Calculated properties

4H-SnS₂
functional: rev-vdW-DF2
lowest q = 0 optical phonon frequency ν_opt (minus sign if imaginary): 28.75 cm-1
isotropic average of the lattice thermal conductivity tensor at 300 K: 8.971 W m⁻¹ K⁻¹
phonon thermal conductivity perpendicular to the c-axis at 300 K: 12.53 W m⁻¹ K⁻¹
lattice thermal conductivity κL along c at 300 K: 1.860 W m⁻¹ K⁻¹
directionally averaged lattice thermal conductivity at 300 K without isotope scattering: 9.148 W m⁻¹ K⁻¹
measured: SnS2 (P-3m1): thermal conductivity 3.45 W/(m K) (nanostructure, 16 nm, in the basal plane, 295 K, microfabricated thermoelectric measurement platform)

RbNa₄AuP₂ in R-3m, no. 166
functional: PET-MAD-S 1.6+D3(BJ) (machine-learned potential)
lowest q = 0 optical phonon frequency ν_opt (minus sign if imaginary): 50.55 cm-1

hcp Ru in P63/mmc, +2% uniaxial strain along [1-100], other dimensions held
functional: PBEsol
remark: doubtful: the k-mesh, or the interpolation on it, may be too coarse
lowest q = 0 optical phonon frequency ν_opt (minus sign if imaginary): 194.3 cm-1

PbCr2I6 in C2/m
functional: rVV10
lowest q = 0 optical phonon frequency ν_opt (minus sign if imaginary): -55.17 cm-1

Hf₂V₃Co in R-3m, no. 166, -2% strain applied along the [11-20] axis
functional: r2SCAN
lowest q = 0 optical phonon frequency ν_opt (minus sign if imaginary): 105.4 cm-1

orthorhombic Cu₂GeSe₃, biaxially strained by +1% in the (010) plane
functional: PET-OMat-S (machine-learned potential)
lowest q = 0 optical phonon frequency ν_opt (minus sign if imaginary): 54.60 cm-1

AgGaSn₂ in P4/mmm, no. 123
functional: optPBE-vdW
lowest q = 0 optical phonon frequency ν_opt (minus sign if imaginary): 35.24 cm-1

TiVC in Cmmm, no. 65
functional: PET-MAD-S 1.6 (machine-learned potential)
lowest q = 0 optical phonon frequency ν_opt (minus sign if imaginary): -126.3 cm-1

Al₂TeSe₄ in I4/m, no. 87, -2% strain applied along the [110] axis
functional: r2SCAN
lowest q = 0 optical phonon frequency ν_opt (minus sign if imaginary): 90.98 cm-1
direction-averaged optical dielectric constant: 7.744
polarization-averaged long-wavelength refractive index: 2.783

Al₄N₃Sb in Pmm2, no. 25
functional: HSE06
lowest q = 0 optical phonon frequency ν_opt (minus sign if imaginary): 111.3 cm-1

La2Rh3Ge in R-3m
functional: HSE06
lowest q = 0 optical phonon frequency ν_opt (minus sign if imaginary): 79.62 cm-1

cubic antiperovskite Na₃TeH
functional: LDA
lowest q = 0 optical phonon frequency ν_opt (minus sign if imaginary): 111.5 cm-1
direction-averaged optical dielectric constant: 4.969
polarization-averaged long-wavelength refractive index: 2.229
signed birefringence (nε − nω): 0.000

AgBC₄N₄ in P-43m, no. 215, +2.25% [111] uniaxial strain, lateral dimensions fixed
functional: r2SCAN
lowest q = 0 optical phonon frequency ν_opt (minus sign if imaginary): 52.57 cm-1
direction-averaged optical dielectric constant: 2.386
polarization-averaged long-wavelength refractive index: 1.545
signed birefringence (nε − nω): 0.011

Ca₂Ti₂SnSiO₁₀ in C2, no. 5, biaxially strained by +1.5% in the (010) plane
functional: r2SCAN
lowest q = 0 optical phonon frequency ν_opt (minus sign if imaginary): -177.1 cm-1

Nb₃WMo₄ in P4/mmm, no. 123
functional: MACE-MPA-0 (machine-learned potential)
lowest q = 0 optical phonon frequency ν_opt (minus sign if imaginary): 61.25 cm-1

SrSnF6 in R-3m
functional: SevenNet-0 (machine-learned potential)
lowest q = 0 optical phonon frequency ν_opt (minus sign if imaginary): -37.26 cm-1